Q: What does G0W0@r²SCAN give for Ba(ClO₃)₂·H₂O (C2/c)?
A: The calculated electronic energy gap E_g in the G0W0 approximation is 9.09 eV.

Task: estimate the G0W0@r²SCAN result for GaBiS₃ (Ama2).
Answer: calculated electronic energy gap E_g in the G0W0 approximation 2.66 eV

Task: estimate the G0W0@r²SCAN result for Zn2BeTe3 (Cc) (against: water).
Answer: calculated electronic energy gap E_g in the G0W0 approximation 3.20 eV

Q: What does G0W0@r²SCAN give for CaLi₂GeO₄ (I4̄2m)?
A: The calculated electronic energy gap E_g in the G0W0 approximation is 7.33 eV.

Task: estimate the G0W0@r²SCAN result for Li₂C₂O₂N₈·4H₂O (P1̄).
Answer: calculated electronic energy gap E_g in the G0W0 approximation 5.92 eV

Q: What does G0W0@r²SCAN give for La6TeO12 (R-3)?
A: The calculated electronic energy gap E_g in the G0W0 approximation is 5.18 eV.

Q: What does G0W0@r²SCAN give for MgB₄ (Pnma)?
A: The calculated electronic energy gap E_g in the G0W0 approximation is 0.79 eV.

Task: estimate the G0W0@r²SCAN result for KTbSe4 (P4/nbm) (remark: 4f levels left out).
Answer: calculated electronic energy gap E_g in the G0W0 approximation 1.76 eV
Experimentally, it has a band gap of 1.65 eV (UV-vis reflectance).